First-principles data

Task: estimate the r2SCAN meta-GGA result for alpha-quartz-type gallium orthoarsenate.
Answer: bulk modulus 38 GPa

Measurements on Sr2SnO4 (I4/mmm) find a bulk modulus of 122 GPa (powder, synchrotron XRD in a diamond anvil cell).
Q: What does r2SCAN meta-GGA give for orthorhombic strontium orthostannate (Pbam)?
A: The bulk modulus is 116 GPa.

Task: estimate the r2SCAN meta-GGA result for NaCd (Fd-3m).
Answer: net magnetic moment 0.00 μB per atom

Task: estimate the r2SCAN meta-GGA result for Sc4In3Al (P4/mmm).
Answer: width of the hyperbolic range of photon energy 0.00 eV, chroma C* 1, lightness L* 74, redness a* 0.00, yellowness b* -1 and least plasma energy over polarisations 3.26 eV

Q: What does HSE06 hybrid DFT give for tetragonal BeSnP₂ (I4̄2d)?
A: The formation energy is -0.29 eV per atom.

Task: estimate the r²SCAN's bands fitted to HSE06's (with spin-orbit coupling) result for cubic La₂CdO₄ (Fd3̄m).
Answer: band gap of the bands used, in HSE06 with spin-orbit coupling 3.34 eV

Task: estimate the r2SCAN meta-GGA result for monoclinic AgGe₂As₃ (Cc).
Answer: rise of the highest Raman-active line for 1% of linear compression 11.7 cm⁻¹

Q: What does r²SCAN+rVV10 give for GaAlTe2 (P-6m2)?
A: The net magnetic moment is 0.00 μB per atom.

Task: estimate the DFT (PBEsol) result for orthorhombic Ag₃TeSe₄ (Cmmm) (wavelength: 633, thickness: 10).
Answer: mean absorption of a small sphere in water from 400 to 700 nm 21.3 μm² per μm³, mean absorption of a small sphere in water from 700 to 1350 nm 3.4 μm² per μm³ and mean ε2 of the transitions between bands from 800 to 2500 nm 47.4

Q: What does Boltzmann equation in r²SCAN+U give for delafossite copper gallium oxide (R3̄m)?
A: The share of the lattice thermal conductivity that is tunnelling between modes at 300 K by the Boltzmann equation in r2SCAN+U is 0.52 %, the ratio of the best direction's lattice thermal conductivity to the worst's at 300 K by the Boltzmann equation in r2SCAN+U is 1.74, the lattice thermal conductivity in its worst direction at 300 K by the Boltzmann equation in r2SCAN+U is 23.47 W/(m K), the mean width of the phonons, as a share of their frequency, in r2SCAN+U at 300 K is 1.9 % and the mean lattice thermal conductivity in r2SCAN+U at 300 K is 29.25 W/(m K).

Task: estimate the r²SCAN+rVV10 result for the (01-1) surface of AgFeCl5 (C2/c).
Answer: surface energy 0.21 J/m²

Q: What does Boltzmann equation in the hybrid HSE06 give for NiAu2GeO4 (P2/m) (temperature: 300) (remark: without scattering by spins)?
A: The mean lattice thermal conductivity at 300 K by the Boltzmann equation in HSE06 is 20.52 W/(m K), the lattice thermal conductivity in its worst direction at 300 K by the Boltzmann equation in HSE06 is 14.85 W/(m K) and the ratio of the best direction's lattice thermal conductivity to the worst's at 300 K by the Boltzmann equation in HSE06 is 1.88.

Task: estimate the AMSET (on HSE06's bands) result for Hg3ZnS4 (P-43m) (wavelength: 355, thickness: 2000, diameter: 50, bias: 3, gap: HSE06, bands: hse06).
Answer: mobility of electrons in the photodiode 314.5 cm²/(V s) and mobility of holes in the photodiode 11.1 cm²/(V s)

Task: estimate the HSE06 hybrid DFT result for TiGeO4 (I41md).
Answer: volume 9.8 Å³ per atom

Task: estimate the HSEsol result for tetragonal Zn₂GeS₄ (I4̄) (remark: without LO-TO splitting).
Answer: highest zone-center phonon frequency 409 cm⁻¹

Task: estimate the r2SCAN meta-GGA result for orthorhombic Gd₂ZrO₅ (Pnma).
Answer: density 6.82 g/cm³, energy above competing phases 54 meV/atom and cohesive energy 7.20 eV/atom